Simulation summary

compound & symmetry & case & theory & result & measured \\
\hline
wurtzite magnesium telluride & P6$_3$mc, No. 186 & - & GGA-PBEsol & atomic volume 33.4 Å^3/atom & volume 33.00 Å³/atom (diffraction) \\
antifluorite Li2Se & Fm-3m & - & HSEsol & calculated direct band gap 4.313 eV & - \\
zinc-blende cadmium(II) telluride & F-43m, No. 216 & +1% (001) biaxial strain & PW91 & direction-averaged hole mass m$_h$ (harmonic mean) 0.139 m_e & unstrained CdTe (zincblende, F-43m): hole mass 0.66 m_e (77 K) \\
CaZn2As2 & P-3m1 & at 6 GPa & PET-OMAD-S+D3(BJ) (machine-learned potential) & orientation-averaged phonon thermal conductivity at 300 K 7.277 W/m-K; lattice thermal conductivity perpendicular to the c axis at 300 K 8.011 W/m-K; c-axis lattice thermal conductivity at 300 K 5.808 W/m-K; κ$_l$,avg (300 K, no isotope scattering) 7.379 W/m-K & - \\
In & I4/mmm & - & AM05 & basal-plane ρλ 6.782 10⁻¹⁶ Ω m²; c-axis resistivity–mean free path product 7.480 10⁻¹⁶ Ω m² & - \\
CaZn$_2$P$_2$ & P-3m1, No. 164 & - & GGA-PBEsol & lowest ω$_{opt}$(Γ) (< 0 if imaginary) 92.90 1/cm; orientation-averaged phonon thermal conductivity at 300 K 6.763 W/m-K; lattice thermal conductivity perpendicular to the c axis at 300 K 7.640 W/m-K; c-axis lattice thermal conductivity at 300 K 5.009 W/m-K; κ$_l$,avg (300 K, no isotope scattering) 6.987 W/m-K & thermal conductivity 3.3 W/(m K) (295 K, experimental lattice thermal conductivity) \\
Cs$_2$NaYBr$_6$ & Fm-3m, No. 225 & lattice fixed to that of Cs$_2$NaYCl$_6$ & TASK & average electron effective mass 1.07 m_e & - \\
zinc-blende boron nitride & - & (001) biaxial strain, ε$_∥$ = +1%, ε$_⊥$ = 0 & non-SCC DFTB (tight binding) & calculated direct band gap 8.643 eV & BN (hexagonal (layered), P63/mmc): smallest direct gap 6.42 eV (film, 300 K, photocurrent excitation spectroscopy) \\
IrO2 & P42/mnm & +2.4% biaxial strain in the (001) plane & r²SCAN & atomic volume 11.0 Å^3/atom & unstrained IrO2 (P42/mnm): volume 10.68 Å³/atom (diffraction) \\
ordered Mo$_{0.5}$W$_{0.5}$Si$_2$ & Cmmm, No. 65 & - & r²SCAN & compression modulus 227 GPa & - \\
trilithium antimonide & Fm-3m, No. 225 & -0.8% axial strain in the [110] direction & GW (G0W0 from PBEsol) & calculated direct band gap 3.242 eV & Li3Sb (Fm-3m): smallest direct gap 3.1 eV (film, optical) \\
Nb$_3$Ir & Pm-3n, No. 223 & lattice fixed to that of Nb$_3$Au & GGA-PBEsol & mean NN distance 2.663 Å; average distance from the Ir site to its 12 nearest neighbors 2.892 Å & - \\